cubic BAs (F-43m), -2.4% biaxial strain in the (001) plane; r2SCAN; average electron effective mass 0.28 mₑ
rock-salt SrS, +3.6% strain along [111], no Poisson relaxation; HSE06@PBE; theoretical lowest direct band-gap energy E_dir 3.995 eV; vs experiment: unstrained SrS (NaCl structure, Fm-3m): smallest direct gap = 4.83 eV (2 K, at X)
Ga2PBi (I-42d); LAK; theoretical lowest direct band-gap energy E_dir 0.379 eV
zinc-blende ZnO, 12 GPa; HSE06@PBE; theoretical lowest direct band-gap energy E_dir 2.631 eV; vs experiment: ZnO (zinc blende, F-43m) at ambient pressure: band gap = 3.27 eV
AlB2-type TiB2 (P6/mmm); r2SCAN; density of states within about 0.2 eV of the Fermi energy 0.129 states/eV per atom; Drude plasma energy ħω_p averaged over directions 3.700 eV; ħω_p,ab 3.790 eV; c-axis Drude plasma frequency 3.514 eV; direction-averaged ρλ 22.92 10⁻¹⁶ Ω m²; basal-plane ρλ 21.09 10⁻¹⁶ Ω m²
A15 V₃Ir; LDA (VWN); density of states within about 0.2 eV of the Fermi energy 0.693 states/eV per atom
Si₂P₂O (Cmc2₁, no. 36); PBE+D3; average electron effective mass 0.42 mₑ
TaVN₂ (Pmm2, no. 25); PBEsol (remark: without LO-TO splitting); ω_max(Γ) 648 cm⁻¹
CrB-type CaSi; r2SCAN; atomic volume 23.7 Å³ per atom; vs experiment: volume = 24.22 Å³/atom (diffraction)
hexagonal CdTe; PBE; bulk modulus B 36 GPa; vs experiment: CdTe (F-43m): bulk modulus = 42.4 GPa
ordered K₀.₂₅Li₀.₇₅I (Pm-3m, no. 221); rSCAN; average electron effective mass 0.32 mₑ
W₇Ta (Pm-3, no. 200); EAM (force field); polycrystalline longitudinal sound velocity 5.009 km/s; polycrystalline transverse sound velocity 2.726 km/s; elastic Debye temperature θD 354.6 K
ordered In₀.₇₅Ga₀.₂₅As (P-4m2, no. 115); HSEsol; theoretical bandgap energy 0.44 eV; vs experiment: In0.75Ga0.25As (alloy, F-43m): band gap = 0.57 eV (12 K, band-to-band photoluminescence peak)
CaCN₂ (C2/m, no. 12); PET-OMAD-S (machine-learned potential); Voigt–Reuss–Hill shear modulus 16.01 GPa; modulus of elasticity (Hill average) 44.66 GPa; ν (Hill average) 0.395; polycrystalline longitudinal sound velocity 6.294 km/s; polycrystalline transverse sound velocity 2.620 km/s; elastic Debye temperature θD 363.9 K
hexagonal MoP; PBEsol; electrical resistivity at 300 K 10.2 uOhm cm
YPd2In (Fm-3m); LDA; E_f -0.86 eV per atom